With GGA-PBEsol, we obtain for the (110) facet of tetragonal HfV2WN2 in #99 (4.3 Å film) an electron work function of 3.92 eV.

With r²SCAN, we obtain for monoclinic BaMg9Al3 in #12 a lattice parameter along the a axis of 5.824 Å, a b-axis lattice constant of 14.39 Å and a c of 7.748 Å.

Calculations on a B dopant on a C site (B_C) (4-fold site) in monoclinic SnSi7C2Ge6 in #8 (1 in 6) with LDA yield a calculated E_gap (HOMO-LUMO) of 0.000 eV.

With GGA-PBEsol, we obtain for the (10-10) facet of hexagonal PdSn in #194 (7.1 Å film) a D(E) averaged from about 0.2 eV below to about 0.2 eV above EF of 0.463 states/eV per atom.

Calculations on a neutral P-on-Al antisite defect (P_Al) (next to 1 As and 3 P) in orthorhombic GaAl3P3As in #38 (32-atom cell) with r²SCAN yield a mean outward displacement of first-shell atoms from the defect site of 0.049 Å and a maximum change in position of a host atom of 0.147 Å.

With GGA-PBEsol, we obtain for the (110) facet of tetragonal Nb2Co2GaSb in #122 (8.2 Å film) a calculated bandgap energy of 0.00 eV.

Calculations on a Ti dopant on a Sc site (Ti_Sc) (site 1 of 2) in orthorhombic Sc2S3 in #70 (1 in 16) with r²SCAN yield a lattice parameter along the a axis of 7.409 Å, a b-axis lattice constant of 10.40 Å, a c of 22.00 Å, an average bond length at the dopant site (6 nearest neighbors) of 2.511 Å and a per-atom volume change ΔV/V0 of -0.782 %.

Calculations on the (100) facet of orthorhombic Ge9C in #44 (5.8 Å film) with vdW-DF2 yield an electron work function of 4.93 eV.

Calculations on the (100) facet of monoclinic VAlO3 in #11 (4.9 Å film) with GGA-PBEsol (remark: not the ground state) yield a surface energy per unit area of 1.39 J m⁻².

Calculations on cubic GdPd4In in #216 with SevenNet-0 (machine-learned potential) yield a formation energy of -0.66 eV/atom.

With HISS, we obtain for trigonal YScCu2Ga2 in #164 a D(E) averaged from about 0.4 eV below to about 0.4 eV above EF of 0.331 states/eV per atom.

With r²SCAN, we obtain for the (110) facet of tetragonal Ta4MoCr in #123 (11.2 Å film) a D(E) averaged from about 0.2 eV below to about 0.2 eV above EF of 0.866 states/eV per atom.

With HISS, we obtain for the (110) facet of tetragonal Sc5RhPd4 in #123 (9.2 Å film) (remark: doubtful: it includes the strain energy of another functional's geometry) a surface energy per unit area of 1.36 J m⁻².

With HSE, we obtain for the (11-20) facet of trigonal AlBNP in #156 (6.3 Å film) a CBM depth below vacuum of 3.01 eV.

Calculations on monoclinic Pb4SnS3Se2 in #8 with r²SCAN+rVV10 (remark: doubtful: it includes the strain energy of another functional's geometry) yield a formation energy of -0.67 eV/atom.

With optB88-vdW, we obtain for a sheet of ZrPt2Se4Te2 in Cm (1 layer) (remark: doubtful: it includes the strain energy of another functional's geometry) a formation energy of -0.50 eV/atom.

With r²SCAN, we obtain for monoclinic Al2SSe2 in #8 a GH of 22.16 GPa, a Young's modulus (Voigt–Reuss–Hill average) of 54.20 GPa, a Poisson's ratio (Hill) of 0.223, a longitudinal wave speed cL in a polycrystal of 4.319 km s⁻¹, a polycrystalline transverse sound velocity of 2.579 km s⁻¹ and a θD from elastic constants of 293.3 K.

With HSE, we obtain for a neutral S vacancy in Cs2Cu2SSe in Amm2 (36-atom cell) a mean outward displacement of first-shell atoms from the defect site of -0.108 Å and a maximum change in position of a host atom of 0.133 Å.

With LDA, we obtain for orthorhombic Mo2IrRh in #25 a D(E) averaged from about 0.4 eV below to about 0.4 eV above EF of 0.766 states/eV per atom.

Calculations on a Sn dopant on a Se site (Sn_Se) in β-GaSe in #194 (1 in 16) with HSE06+D3(BJ) (remark: doubtful) yield a calculated maximum bandgap in the neighbourhood of the Fermi energy of 0.700 eV. Experiment gives undoped GaSe (P63/mmc) a band gap of 2.0 eV.

With r²SCAN, we obtain for tetragonal Cu2NiIn in #129 a D(E) averaged from about 0.4 eV below to about 0.4 eV above EF of 0.403 states/eV per atom.

With LDA, we obtain for a Ni dopant on a Cu site (Ni_Cu) in cubic Ti3Cu2O in #213 (1 in 8) (remark: doubtful: it includes the strain energy of another functional's geometry) a ΔE_sub of -0.40 eV.

Calculations on monoclinic CaMg3B16 in #6 with HSE yield a calculated bandgap energy of 0.58 eV.

Calculations on TaNb4Se2S2 in C2/m with WC yield a D(E) averaged from about 0.4 eV below to about 0.4 eV above EF of 0.527 states/eV per atom.

With HSE, we obtain for the (100) surface of MgPb2S3 in Immm (7.9 Å film) an average nearest-neighbor distance ⟨dNN⟩ of 2.545 Å, a distance between the top and bottom atomic planes of the slab of 6.602 Å and a minimum interatomic distance of 2.370 Å.

With AM05, we obtain for orthorhombic Ti4Al3 in #65 a D(E) averaged from about 0.4 eV below to about 0.4 eV above EF of 0.707 states/eV per atom.

With r²SCAN, we obtain for the (100) facet of tetragonal Sc2ZrIn in #119 (4.3 Å film) a surface energy per unit area of 1.27 J m⁻².

With r²SCAN+rVV10, we obtain for orthorhombic Mo2VReTe8 in #44 a lattice parameter along the a axis of 3.529 Å, a b-axis lattice constant of 28.23 Å and a c of 6.127 Å.

Calculations on the (10-10) facet of trigonal Zn2Al7 in #162 (8.5 Å film) with HSE (remark: doubtful: it includes the strain energy of another functional's geometry) yield a surface energy per unit area of 0.91 J m⁻².

Calculations on tetragonal Pd3Te in #82 with r²SCAN-L yield a D(E) averaged from about 0.4 eV below to about 0.4 eV above EF of 0.441 states/eV per atom.

Calculations on the (100) facet of tetragonal TaNb8 in #139 (14.7 Å film) with r²SCAN yield an average nearest-neighbor distance ⟨dNN⟩ of 2.802 Å, a distance between the top and bottom atomic planes of the slab of 12.87 Å and a minimum interatomic distance of 2.743 Å.

With GGA-PBEsol, we obtain for a Pb dopant on an In site (Pb_In) (site 3 of 3) in tetragonal Ba2Mg3In4Al in #115 (1 in 16) a D(E) averaged from about 0.4 eV below to about 0.4 eV above EF of 0.428 states/eV per atom.